First-principles data

CsNdTe₂ [R3̄m, #166] by GGA-PBE => density of states within about 0.2 eV of the Fermi energy 3.961 states/eV per atom, mean Fermi speed 0.266 10⁵ m/s, spin polarization around the Fermi energy 100 %, largest atomic spin magnetic moment 3.220 μ_B
CuCdInO₃ [P3m1, #156], at 20 gigapascals by r²SCAN => density of states within about 0.2 eV of the Fermi energy 0.289 states/eV per atom
TiIrCo₂ [P4/mmm, #123], biaxially strained by +0.5% in the (110) plane by GGA-PBEsol => density of states within about 0.2 eV of the Fermi energy 1.089 states/eV per atom, mean Fermi speed 3.031 10⁵ m/s, strain energy 0.870 meV per atom, average in-plane stress (tensile positive) 2.599 GPa
NbWS₂Te₂ [P3m1, #156] by LDA => density of states within about 0.2 eV of the Fermi energy 0.649 states/eV per atom
CuHg3S4 [Pmm2], +2% biaxial strain in the (010) plane by GGA-PBE => density of states within about 0.2 eV of the Fermi energy 0.426 states/eV per atom
B2 TiOs by PW91 => density of states within about 0.2 eV of the Fermi energy 0.193 states/eV per atom, mean Fermi speed 7.517 10⁵ m/s
Ti₄AlC₂As [P6̄m2, #187], +3% uniaxial deformation along [11̄00] by r²SCAN => density of states within about 0.2 eV of the Fermi energy 0.488 states/eV per atom, strain energy 6.743 meV per atom, σ_uniaxial (tensile > 0) 5.868 GPa
TaReSe4 [P-6m2], at 1 GPa by GGA-PBE => density of states within about 0.2 eV of the Fermi energy 0.785 states/eV per atom
D022 TaPd3 [I4/mmm] by rev-vdW-DF2 => density of states within about 0.2 eV of the Fermi energy 0.381 states/eV per atom, mean Fermi speed 5.123 10⁵ m/s
HfTaN₂ [P6̄m2, #187] by GGA-PBE => density of states within about 0.2 eV of the Fermi energy 0.332 states/eV per atom
ScVSi₂ [Pmc2₁, #26], +1.5% uniaxial deformation along [001] by GGA-PBE => density of states within about 0.2 eV of the Fermi energy 0.397 states/eV per atom, strain energy 1.352 meV per atom, σ_uniaxial (tensile > 0) 1.951 GPa
SnSi3C2Ge2 [Cm], -0.5% biaxial strain in the (001) plane by GFN1-xTB (tight binding) => density of states within about 0.2 eV of the Fermi energy 0.041 states/eV per atom, strain energy 0.509 meV per atom, average in-plane stress (tensile positive) -0.892 GPa
MoReTe4 [P-6m2] by PBE+D3(BJ) => density of states within about 0.2 eV of the Fermi energy 0.560 states/eV per atom, spin polarization around the Fermi energy 25.89 %, largest atomic spin magnetic moment 0.513 μ_B
CuZn [R3̄m, #166] by GGA-PBE => density of states within about 0.2 eV of the Fermi energy 0.273 states/eV per atom, mean Fermi speed 11.53 10⁵ m/s
HfWC₂ [R3̄m, #166] by PBE+SOC => density of states within about 0.2 eV of the Fermi energy 0.289 states/eV per atom, mean Fermi speed 5.898 10⁵ m/s
PbTiO₂Te [I4mm, #107] by GGA-PBEsol => density of states within about 0.2 eV of the Fermi energy 0.275 states/eV per atom
RuCoNiSi₆ [I4mm, #107], at 4.5 gigapascals by GGA-PBEsol => density of states within about 0.2 eV of the Fermi energy 0.345 states/eV per atom
PbSiGe2 [P-4m2], +0.5% uniaxial strain along [110] by AM05 (remark: doubtful) => density of states within about 0.2 eV of the Fermi energy 0.095 states/eV per atom
VPtTe₄ [C2/m, #12], -1.5% uniaxial deformation along [001] by PBE+D3(BJ) => density of states within about 0.2 eV of the Fermi energy 0.566 states/eV per atom, spin polarization around the Fermi energy 44.92 %, largest atomic spin magnetic moment 1.451 μ_B, strain energy 0.985 meV per atom, σ_uniaxial (tensile > 0) -0.791 GPa
MoAlB MAB phase by r²SCAN => density of states within about 0.2 eV of the Fermi energy 0.215 states/eV per atom
TaZn2 [Cmmm], +1.6% uniaxial strain along [001], other dimensions held by GGA-PBEsol => density of states within about 0.2 eV of the Fermi energy 0.293 states/eV per atom, strain energy 2.115 meV per atom, σ_uniaxial (tensile > 0) 3.085 GPa
AgCu₂Al₂ [R3m, #160] by GGA-PBEsol => density of states within about 0.2 eV of the Fermi energy 0.307 states/eV per atom, directionally averaged bare plasma frequency 7.046 eV, ab-plane unscreened plasma frequency 7.046 eV, Drude plasma energy ħω_p along the c axis 7.046 eV, product of resistivity and electron mean free path, averaged over directions 9.999 10⁻¹⁶ Ω m², basal-plane ρλ 9.365 10⁻¹⁶ Ω m²
AuTe2Cl [Cmcm], at 0.5 GPa by GGA-PBE (remark: doubtful) => density of states within about 0.2 eV of the Fermi energy 0.100 states/eV per atom
Cu [Fm-3m], at 7.5 GPa by GGA-PBEsol => density of states within about 0.2 eV of the Fermi energy 0.288 states/eV per atom, mean Fermi speed 11.11 10⁵ m/s, melting temperature Tm 1707 K; vs measured: Cu (Fm-3m) at ambient pressure: melting point = 1356 K (secondary reference point)